Crystal, Space group, System, Theory, Remark, Result, expt.
ordered BeSe₀.₅S₀.₅, I4̄2d, -, AFQMC on cohesion (against r²SCAN), -, ΔE_coh (AFQMC − DFT) -0.02 eV per atom, -
GdVB4, P6/mmm, -, DFT-r2SCAN, the magnetic order is undecided, net magnetic moment μ 0.0 Bohr magnetons per atom, -
Li3MgNi3RuO8, P2, -, DFT-HSE06, -, calculated lowest direct bandgap 1.96 eV; density ρ 5.14 g cm⁻³; energy above the convex hull of competing phases 17 meV per atom, -
ScAuSi, P63/mmc, -, DFT-r2SCAN, -, atomic volume 18 Å^3/atom, ScAuSi (P-6m2): volume 17.42 Å³/atom (diffraction)
Ca₃Sb (calcium antimonide), Pm3̄m, -, DFT-r2SCAN, -, atomic volume 31 Å^3/atom, -
Sc₂Ir₂B (scandium iridium boride), P2/m, -, DFT-r2SCAN, -, ΔH_f -0.9 eV per atom, -
Ba2GeTe2Se2, P21/m, "gap: G0W0, wavelength: 480, thickness: 500", r²SCAN with independent particles and G0W0's gap, -, polarization anisotropy of the absorption onset 0.51 eV; abs. coeff. (480 nm) 1.36 per μm; photovoltaic efficiency limit for an absorber thickness of 500 nm 14.5 %; independent-particle electronic dielectric constant 6.01, -
Mg₇Zn₂Fe₂₁O₃₉N, Cm, -, DFT-r2SCAN, -, elastic shear modulus 73 GPa; elastic modulus (E) 192 GPa, -
beta-KFeSiO₄, -, -, r²SCAN+U, -, net magnetic moment μ 0.0 Bohr magnetons per atom, -
Ge2VS7, C2/m, -, r²SCAN+rVV10, -, density ρ 3.27 g cm⁻³; cohesive energy 3.96 eV per atom, -
CrRhS₃ (chromium rhodium sulfide), P2₁/m, -, r²SCAN+rVV10, -, atomic volume 17 Å^3/atom, -
WReC, P63mc, -, DFT-r2SCAN, -, net magnetic moment μ 0.0 Bohr magnetons per atom, -
ZnPdScF₇ (zinc palladium scandium fluoride), P2₁/c, -, DFT-r2SCAN, -, density ρ 4.88 g cm⁻³; energy above the convex hull of competing phases 39 meV per atom; cohesive energy 4.44 eV per atom, -
Zr₅Pb₃O (zirconium lead oxide), P6₃/mcm, -, DFT-r2SCAN, -, elastic shear modulus 48 GPa; elastic modulus (E) 126 GPa, -
Sc₂Co₃Ni₅ intermetallic, R3̄m, -, DFT-r2SCAN, -, calculated E_g 0.0 eV, -
full-Heusler Fe₂TiGe, -, -, DFT-r2SCAN, -, atomic volume 12 Å^3/atom, -
LaMgCu4, F-43m, (211) surface, DFT-r2SCAN, -, γ_surf 1.2 J m⁻², -
Ti2MnFe3, R-3m, -, DFT-r2SCAN, -, maximum on-site magnetic moment 2.80 μ_B; J_s 0.99 T; magnitude of the spin polarisation P at the Fermi energy 1 %, -
MgPNS2, P21/c, -, r²SCAN+rVV10, -, atomic volume 18 Å^3/atom, -
BaCoN (barium cobalt nitride), Pnma, -, DFT-r2SCAN, -, atomic volume 20 Å^3/atom, -
Y₂Zn₂TaN₅ (yttrium zinc tantalum nitride), P2₁/m, -, r²SCAN+rVV10, -, atomic volume 13 Å^3/atom, -
FeGeAs, Pmn2₁, -, DFT-r2SCAN, -, atomic volume 16 Å^3/atom, -
MnFeSi₅ (manganese iron silicide), Amm2, -, DFT-r2SCAN, -, ΔH_f -0.2 eV per atom, -
La2Er2Mg2InAl, P-4m2, -, DFT-r2SCAN, -, bulk modulus 50 GPa, -
spinel CuIn₅S₈, -, -, r²SCAN+rVV10, -, atomic volume 22 Å^3/atom, -
Ba₈Mn₈O₂₁ (barium manganese oxide), C2, (112) surface plane, DFT-r2SCAN, may be polar, γ_surf 1.1 J m⁻², -
Ba2Sm2Zn2MnFeO10, P-4m2, -, DFT-r2SCAN, -, atomic volume 13 Å^3/atom, -
copper iron selenide (CuFeSe₂), P1, -, DFT-HSE06, -, calculated lowest direct bandgap 1.13 eV, -
ZnMoN₂ (zinc molybdenum nitride), R3m, pair: Mo Zn, a learned potential, -, "ΔE of the lowest-energy other atomic arrangement vs. the reference crystal by machine-learning force field (minimal cells, or any cell if clearly more stable than the reference, MLFF-relaxed and not DFT-relaxed) 328 meV per atom", -
Mn₂MoO₆ (manganese molybdenum oxide), P4₂/mnm, -, r²SCAN+U, -, density ρ 5.20 g cm⁻³, -
Mg₂Al₄ZrSiN₈, P1, -, DFT-r2SCAN, -, density ρ 3.56 g cm⁻³; cohesive energy 5.63 eV per atom, -
P3N5, P21/c, -, DFT-HSE06, -, calculated E_g 4.8 eV, "P3N5 (amorphous): optical gap 5.1 eV (film, approximate value)"